First-principles data

Within DFT (PBE), 2H-GaSb (remark: without LO-TO splitting) is found to have a maximum zone-center phonon frequency (no LO-TO splitting) of 213 cm⁻¹. Measurements on GaSb (zinc blende, F-43m) find a highest zone-centre phonon of 225.6 cm⁻¹ (Raman scattering).

Within CHGNet 0.3.0 (machine-learned potential), SrCaVO4 (No. 107) (remark: without LO-TO splitting) is found to have a maximum zone-center phonon frequency (no LO-TO splitting) of 524 cm⁻¹.

Within DFT (r2SCAN), rock-salt YSe ((001) in-plane biaxial strain of -2.4%) (remark: without LO-TO splitting) is found to have a maximum zone-center phonon frequency (no LO-TO splitting) of 238 cm⁻¹.

Within DFT (PBE), tiemannite (HgSe) ((111) in-plane biaxial strain of -1.2%) (remark: without LO-TO splitting) is found to have a maximum zone-center phonon frequency (no LO-TO splitting) of 115 cm⁻¹. In the lab, unstrained HgSe (F-43m) shows a highest zone-centre phonon of 133 cm⁻¹ (90 K, Raman scattering).